| formula | space group | system | theory | remark | result | measured |
|---|---|---|---|---|---|---|
| GaSeBr | P63mc | - | HSE06+D3 | - | ΔHf -0.81 eV per atom | - |
| MgGe2 | Cmcm | - | r2SCAN | - | ρ 4.87 g/cm3; energy above the convex hull of competing phases 287 meV atom⁻¹; cohesive energy Ec 3.04 eV per atom; density of states at the Fermi level 0.40 per eV per atom | - |
| Ca3Sc4Al5 | P4/mmm | - | PBEsol | - | net magnetic moment μ 0.00 μB/atom | - |
| YCuSe2 | P3m1 | - | DD-r2SCANH with spin-orbit coupling | - | energy by which the lowest direct gap exceeds the band gap with the DD-r2SCANH functional 0.58 eV | - |
| Sr3CaH4Br4 | P4mm | - | HSE06 with spin-orbit coupling | - | spin splitting at the bottom of the conduction band with the HSE06 hybrid functional 0.000 meV; Eg (HSE06+SOC) 4.66 eV; HSE06 spin splitting at the valence band maximum 0.000 meV; αR (CBM, HSE06) 0.00 eV Å; αR (VBM, HSE06) 0.01 eV Å; Eg^dir − Eg (HSE06+SOC) 0.00 eV | - |
| SrSn3 | Pm-3m | - | r2SCAN | - | ρ 6.47 g/cm3; energy above the convex hull of competing phases 73 meV atom⁻¹; cohesive energy Ec 3.27 eV per atom; density of states at the Fermi level 0.25 per eV per atom | - |
| AcBrF2 | R-3m | - | r2SCAN+rVV10 | - | maximum phonon frequency ω_max at the Gamma point (no NAC) 350 1/cm; frequency of the most intense Raman mode in the 120–400 cm⁻¹ range 157 1/cm; Raman efficiency of the most intense line between 120 and 400 cm⁻¹ 65.8 10⁻⁹ per cm and steradian; total Raman efficiency S_tot in the 120–400 cm⁻¹ window without LO lines 98.3 10⁻⁹ per cm and steradian; area of the dominant Raman band in the 120–400 cm⁻¹ window normalised to the whole-spectrum area 42 % | - |
| CuZnP | F-43m | - | r2SCAN | - | theoretical band-gap energy 0.10 eV | - |
| Na2PbCl6 | P312 | - | r2SCAN | - | ρ 3.15 g/cm3; energy above the convex hull of competing phases 24 meV atom⁻¹; cohesive energy Ec 2.82 eV per atom | - |
| Sc2O2S | P63/mmc | gap: HSE06, wavelength: 589, thickness: 500 | r2SCAN with independent particles and HSE06's gap, where absorption reaches 1 per μm | by direct transitions alone, 0.63 eV above the indirect gap | photon energy at which the absorption coefficient reaches 1 μm⁻¹ 3.81 eV | - |
| Ca3InN | Pm-3m | - | linear response in r2SCAN | - | electron-phonon interaction constant λ 0.30 | - |
| Ca2LaPd2 | R-3 | - | r2SCAN | - | ΔHf -0.64 eV per atom | - |
| SrPbGeSe4 | Ama2 | temperature: 300 | r2SCAN | - | four-phonon (4ph) share of scattering among the phonons responsible for heat transport at room temperature from the Peierls–Boltzmann equation in r2SCAN 21 %; phonon mean free path at 50% cumulative lattice thermal conductivity at room temperature (BTE, r2SCAN) 2.1 nm | - |
| dolomite-type SrSn(BO3)2 | R-3 | - | r2SCAN+rVV10 | - | ρ 4.56 g/cm3; energy above the convex hull of competing phases -11 meV atom⁻¹; cohesive energy Ec 6.19 eV per atom | - |
| YScMg2 | Fm-3m | - | isotropic Eliashberg theory in PBEsol | - | isotropic Eliashberg Tc 0.0 K | - |
| CsPbAs | Imm2 | - | HSE06 | - | theoretical band-gap energy 0.76 eV | - |
| RaBa2Cl6 | P-62m | - | the Bethe-Salpeter equation (on r2SCAN's bands) | - | lowest singlet exciton binding energy from the Bethe–Salpeter equation 0.649 eV; E(first bright exciton) − E(S1) 0.000 meV; total oscillator strength of the lowest bright exciton 0.39 per nm³; lowest bright exciton oscillator strength for optimally polarised light 0.6 per nm³; ΔEST 49.3 meV | - |
| ordered In0.5Al0.5Se | R3m | - | r2SCAN+rVV10 | - | ρ 4.61 g/cm3; energy above the convex hull of competing phases 116 meV atom⁻¹; cohesive energy Ec 3.67 eV per atom | - |
| Bi2CdS4 | Fd-3m | - | PBE | - | ΔHf -0.43 eV per atom | - |
| LiNiH | P4/mmm | - | r2SCAN | - | mean atomic volume 8.1 A^3/atom | - |
| RbHg(CO3)F | P-6 | - | HSE06 | - | theoretical band-gap energy 3.35 eV | - |
| AuSn4 | P4/mcc | - | PBE | - | mean atomic volume 26.1 A^3/atom | AuSn4 (Aea2): volume = 24.84 Å³/atom (diffraction) |
| TaPt2 | Immm | - | phonons alone in r2SCAN, at 300 K | - | electron mean free path λ at room temperature (r2SCAN) 8.5 nm | - |
| Bi2CdTiO6 | R3 | - | HSE06 | - | mean atomic volume 14.0 A^3/atom | - |